DFT results

GeRu (Pm3̄m, no. 221) was studied in r2SCAN+SOC, where its cell volume per atom equals 13.7 A^3/atom. As measured, CsI3V (P63/mmc) has a volume of 38.72 Å³/atom (diffraction). Within r²SCAN, CsI₃V (P6₃/mmc, no. 194) (moments aligned ferromagnetically) is found to have a cell volume per atom of 40.6 A^3/atom. Within GGA-PBE, AgMg₂Zn (Fm3̄m, no. 225) is found to have a mean density of states in a window of roughly ±0.2 eV centred on EF of 0.285 states/eV per atom, a mean Fermi speed of 12.43 10⁵ m/s, a G_VRH of 22.93 GPa, a VRH Young's modulus of 60.64 GPa, an elastic tensor component C11 of 66.48 GPa and an elastic tensor component C12 of 51.93 GPa. AgNiPd₂ (F4̄3m, no. 216) (P = 10 GPa) was studied in EAM (force field), where its cell volume per atom equals 13.9 A^3/atom. Within GGA-PBEsol, ordered Sn₀.₅Si₀.₅S₂ (I4̄, no. 82) (remark: without LO-TO splitting) is found to have a highest Γ-point phonon frequency of 524 cm⁻¹. In experiments on Al3Zr (I4/mmm), the melting point is 1582 °C (DO23). tetragonal Al₃Zr was studied in r²SCAN, where its mean density of states in a window of roughly ±0.2 eV centred on EF equals 0.253 states/eV per atom and its melting temperature equals 1874 K. Measurements on WO3 (P21/c) find a bulk modulus of 27 GPa. Within GGA-PBEsol, WO3 (P4/nmm) is found to have a B0 of 184 GPa. ISbW (P6̄m2, no. 187) was studied in rev-vdW-DF2, where its volumetric mass density equals 9.933 g/cm³, its average nearest-neighbor distance equals 2.810 Å, its lattice parameter along the a axis equals 3.370 Å, its c equals 14.70 Å and its average distance from the Sb site to its 3 nearest neighbors equals 2.797 Å. In experiments on BaO3Ti (P4mm), the formation enthalpy is -1659.8 kJ/mol (298 K). Within GGA-PBE, tetragonal BaO₃Ti is found to have an enthalpy of formation of -3.10 eV/atom. Experiment gives Al2Ge2La (P-3m1) a volume of 22.43 Å³/atom (diffraction). Within GGA-PBEsol, Al₂Ge₂La (P3̄m1, no. 164) is found to have a cell volume per atom of 22.1 A^3/atom. Within LDA, Nb3TiO8 (C2/m) is found to have a computed band gap of 0.00 eV. TiZn₂ (Fd3̄m, no. 227) was studied in MACE-MPA-0 (machine-learned potential), where its longitudinal sound speed in the polycrystalline material equals 5.577 km s⁻¹, its speed of sound (shear waves, polycrystal) equals 3.080 km s⁻¹ and its Debye temperature from elastic constants equals 413.5 K.